First-principles data

CHGNet 0.3.0 (machine-learned potential) gives Y2V2O3S3 (P-4m2) a min. optical phonon freq. at Γ (imag. as negative) of -177.6 cm^-1.
PET-OMat-S (machine-learned potential) gives NiMgZn2 (P4/mmm) a bulk modulus B_0 of 83 GPa.
DFT (PBEsol) gives InGa5N2As4 (Pm) an average volume per atom of 19.2 Å³/atom.
mBJ predicts that GeSi2O6 (C222) (remark: doubtful) has a harmonic mean of the directional hole effective masses of 4.195 m0.
r2SCAN meta-GGA predicts that HfSiC2 (P3m1) has an average volume per atom of 13.1 Å³/atom.
PBEsol+D3(BJ) predicts that ordered Sn0.5Ge0.5O2 (Cmmm) (-2% biaxial strain parallel to (001)) (remark: without LO-TO splitting) has a maximum zone-center phonon frequency (no LO-TO splitting) of 816 cm^-1.
MACE-MPA-0 (machine-learned potential) predicts that Pb3SnI8 (P3m1) (remark: doubtful: it includes the strain energy of another functional's geometry) has a formation energy per atom of -0.78 eV atom⁻¹.
PBE+D3 predicts that rutile stannic oxide (P4_2/mnm) (+2% biaxial strain parallel to (001)) has an average volume per atom of 13.0 Å³/atom. As measured, unstrained SnO2 (P42/mnm) has a volume of 11.91 Å³/atom (diffraction).
DFT (PBE) predicts that ordered LiTa0.5Nb0.5O3 (R3) (R3-ordered, unlike-pair fraction 12%) has a total energy with respect to the R3 configuration with 25% unlike-atom pairs of 108.9 meV per atom.
LAK predicts that GaAl4P5 (Imm2) (-0.5% uniaxial strain along [010]) has a harmonic mean of the directional hole effective masses of 0.364 m0.
rVV10 predicts that ZrMoS4 (P2/m) has a D(E) averaged from about 0.2 eV below to about 0.2 eV above E_F of 0.595 states/eV per atom, a spin polarization near the Fermi level of 6.83 % and a maximum local spin moment of 0.425 μ_B.
PBE+D3(BJ) gives ordered HfS0.5Se1.5 (P3m1) (-1.5% (0001) biaxial strain, out-of-plane dimension fixed) an energy difference ΔE with respect to the unstrained lattice of 5.158 meV per atom and an average in-plane normal stress (+ tensile, − compressive) of -2.383 GPa.
vdW-DF gives Ni4CuSn5 (P4/m) a formation energy per atom of 0.25 eV atom⁻¹.
DFT (PBEsol) gives willemite-II silicon nitride (I-43d) a ν_H of 0.264, an empirical-model Hv of 22.09 GPa, a polycrystalline P-wave velocity of 11.48 km s⁻¹, a speed of sound (shear waves, polycrystal) of 6.501 km s⁻¹ and an elastic-constant Debye temperature T_D of 1012 K. When Si3N4 (amorphous) is measured, the Poisson's ratio is 0.27 (298 K). When Si3N4 (phase not stated) is measured, the Vickers hardness is 1500 kgf/mm² (ceramic), the longitudinal speed of sound is 11 km/s (ceramic, 298 K, hot-pressed), the transverse speed of sound is 6.25 km/s (ceramic) and the Debye temperature is 1248 K.
RPBE predicts that ordered Si0.5Ge0.5 (P3m1) has a computed minimum direct band gap of 0.633 eV.
DFT (PBEsol) predicts that cubic SrF2 (Fm-3m) (+1.6% biaxial strain in the (110) plane) has an energy difference ΔE with respect to the unstrained lattice of 2.541 meV per atom and an average in-plane normal stress (+ tensile, − compressive) of 1.906 GPa.
DFT-LDA gives HfVO4 (I-4m2) (started as F222) a formation energy per atom of -3.29 eV atom⁻¹.
r2SCAN meta-GGA predicts that Li2ZnCrF7 (Ima2) has a maximum local spin moment of 2.870 μ_B.
DFT (PBEsol) predicts that CaCdAsI (Pmm2) (+3% axial strain in the [001] direction) has an average volume per atom of 37.5 Å³/atom.
DFT (PBEsol) predicts that rock-salt lead(II) telluride (Fm-3m) has an average volume per atom of 33.3 Å³/atom. When it is measured, the volume is 29.18 Å³/atom (diffraction).
r2SCAN meta-GGA gives ordered InP0.8As0.2 (R3m) (shear strain of +6.75% between the [0001] and [1-100] directions) an average distance from each atom to its closest neighbor of 2.562 Å, a min. As–1NN distance of 2.596 Å and a longest As bond length in the first coordination shell of 2.640 Å.
PBE+U gives Ba2MnFeO5 (Fmmm) a cell parameter a of 7.933 Å, a b-axis lattice constant of 8.073 Å and a c lattice constant of 17.62 Å.
r2SCAN meta-GGA predicts that ordered LaTa0.5Nb0.5O4 (C2) has a computed minimum direct band gap of 4.452 eV.
DFT (PBEsol) predicts that Al4PSb2As (Pmm2) (at 4 GPa) has a cell parameter a of 4.073 Å, a b-axis lattice constant of 8.154 Å, a c lattice constant of 5.760 Å, a ρ of 3.970 g/cc, an average distance from each atom to its closest neighbor of 2.443 Å and a min. Al–1NN distance of 2.370 Å.
WC predicts that CoCu2Al (P2/m) has a D(E) averaged from about 0.2 eV below to about 0.2 eV above E_F of 0.569 states/eV per atom and a Fermi-surface average of v_F of 3.788 10⁵ m/s.
optB88-vdW gives Ba2TiO4 (I4/mmm) (on the lattice of Ba2HfO4) a bulk modulus B_0 of 68 GPa.
PBE+D3(BJ) gives alpha-quartz SiO2 (P3121) (-0.5% biaxial strain in the (0001) plane) a conduction-band effective mass of 0.49 m0. In experiments on SiO2 (amorphous), the electron mass is 0.5 m_e (film, tunnelling effective mass, thermally grown thin oxide, Fowler-Nordheim tunnelling).
DFT (PBEsol) predicts that HfNb4C2N3 (R3m) (+1.6% biaxial strain in the (0001) plane) has a D(E) averaged from about 0.2 eV below to about 0.2 eV above E_F of 0.375 states/eV per atom, an energy difference ΔE with respect to the unstrained lattice of 8.457 meV per atom and an average in-plane normal stress (+ tensile, − compressive) of 7.706 GPa.
MACE-MPA-0 (machine-learned potential) predicts that cubic perovskite BTO (optimization started from an orthorhombic Pmmm cell) has an average volume per atom of 13.1 Å³/atom. As measured, it has a volume of 13.14 Å³/atom (298 K, diffraction).
DFT (PBEsol) predicts that Ta2Mo2CN3 (C2/m) has a formation energy per atom of -0.77 eV atom⁻¹.
SevenNet-0+D3(BJ) (machine-learned potential) gives stannite Cu2HgGeS4 (+2.25% (001) biaxial strain, out-of-plane dimension fixed) an energy difference ΔE with respect to the unstrained lattice of 10.30 meV per atom and an average in-plane normal stress (+ tensile, − compressive) of 3.531 GPa.
DFT (PBE) predicts that LuAP (LuAlO3) (C2/m) has a ⟨d⟩ from the Al site to its 4 NNs of 1.894 Å.